Q: What does DFT-PBEsol give for BaFCl (P4/nmm)?
A: The mean electron effective mass is 0.54 m_e.

Task: estimate the DFT (LDA) result for CoNiCu (P3m1) (remark: doubtful: it includes the strain energy of another functional's geometry).
Answer: formation energy 0.06 eV/atom

Q: What does PBE0@PBE give for a sheet of SnSSe (two layers, parallel, Se over S) (remark: doubtful)?
A: The electron affinity is 5.16 eV.

Task: estimate the DFT-PBE result for monoclinic SnGeTe<sub>2</sub> (#8).
Answer: formation energy -0.18 eV/atom

Q: What does DFT-PBE give for tetragonal FePt<sub>2</sub>Ni (#123)?
A: The lattice constant a is 3.865 Å, the lattice constant c is 3.683 Å, the density is 15.23 g/cm³, the mean distance to the nearest neighbour is 2.669 Å and the mean distance from Ni to its 12 nearest neighbours is 2.690 Å.
Experiment gives it a = 3.871, c = 3.635 Å (ferronickelplatinum) and a density of 15.39 g/cm³ (ferronickelplatinum, calculated from X-ray cell).

Q: What does RPBE give for trigonal HfZrNbN<sub>3</sub> (#156)?
A: The theoretical band gap is 0.00 eV.

Q: What does PET-MAD-S 1.6 (machine-learned potential) give for LaBiTe2F2 (P3m1) (2 + 2 superlattice)?
A: The volume is 27.5 Å³/atom.

Task: estimate the PBE+rVV10L result for a sheet of InGaSSe (two layers, turned 180°, Se over In).
Answer: theoretical smallest direct gap 1.294 eV

Task: estimate the DFT (LDA) result for a two-dimensional (2D) nanosheet of Cd<sub>2</sub>AsI (remark: doubtful).
Answer: electron affinity 4.32 eV

Task: estimate the DFT-PBE result for tetragonal Ti<sub>2</sub>CoCu (#129).
Answer: theoretical band gap 0.00 eV

Task: estimate the DFT (LDA) result for monoclinic Pb<sub>3</sub>CdTe<sub>2</sub>Se<sub>2</sub> (#11) (2/2 SL) (remark: doubtful: the gap is so narrow that the bands may be inverted).
Answer: hole mass (harmonic mean over directions) 0.188 m_e

Task: estimate the r²SCANh result for 2H-gallium antimonide.
Answer: theoretical band gap 0.89 eV
When GaSb (P63mc) is measured, the band gap is 0.84 eV (nanostructure, monochromated valence EELS onset).

Q: What does DFT-PBEsol give for PtAg2Au2 (P2/c) (2 + 2 superlattice)?
A: The formation energy is -0.03 eV/atom.

Q: What does PET-MAD-S 1.6 (machine-learned potential) give for cubic cesium cadmium chloride?
A: The volume is 29.0 Å³/atom.
In the lab, it shows a volume of 28.12 Å³/atom (diffraction).

Q: What does DFT-PBE give for tetragonal Li<sub>2</sub>MgAg (#123) (1/1 SL)?
A: The formation energy is -0.17 eV/atom.

Task: estimate the CHGNet 0.3.0 (machine-learned potential) result for orthorhombic InAl<sub>3</sub>As<sub>2</sub>P<sub>2</sub> (#25) (2/2 SL).
Answer: volume 23.3 Å³/atom

Task: estimate the DFT-PBEsol result for Ru2Co2Zn2SiGe (P-4m2) (1 + 1 superlattice).
Answer: density 9.500 g/cm³, mean distance to the nearest neighbour 2.493 Å, lattice constant a 4.083 Å, lattice constant c 5.782 Å, mean distance from Ge to its 8 nearest neighbours 2.518 Å and mean distance from Si to its 8 nearest neighbours 2.485 Å

Task: estimate the DFT-PBEsol result for Ca2Mg2As2IBr (Pmm2) (1 + 1 superlattice).
Answer: formation energy -0.97 eV/atom

Task: estimate the RPBE result for hexagonal Ti<sub>4</sub>AlGaC<sub>2</sub> (#187) (1/1 SL) (remark: doubtful: it includes the strain energy of another functional's geometry).
Answer: formation energy -0.74 eV/atom

Q: What does DFT-PBEsol give for rhombohedral Nb<sub>2</sub>NO (#166)?
A: The density is 8.197 g/cm³, the mean distance to the nearest neighbour is 2.180 Å, the lattice constant a is 3.231 Å, the lattice constant c is 14.51 Å and the mean distance from N to its 6 nearest neighbours is 2.132 Å.

Q: What does rev-vdW-DF2 give for a two-dimensional (2D) nanosheet of cobalt dioxide (2L, parallel orientation, O eclipsing O)?
A: The net magnetic moment is 0.29 μB/atom.

Task: estimate the DFT-PBE result for trigonal LiTi<sub>2</sub>O<sub>3</sub> (#164).
Answer: volume 9.5 Å³/atom

Q: What does GW (G0W0@PBE) give for orthorhombic Sb<sub>2</sub>SSeI<sub>2</sub> (#31)?
A: The theoretical band gap is 2.04 eV.

Task: estimate the DFT-PBEsol result for rhombohedral Pb<sub>3</sub>CdSe<sub>4</sub> (#166).
Answer: formation energy -0.52 eV/atom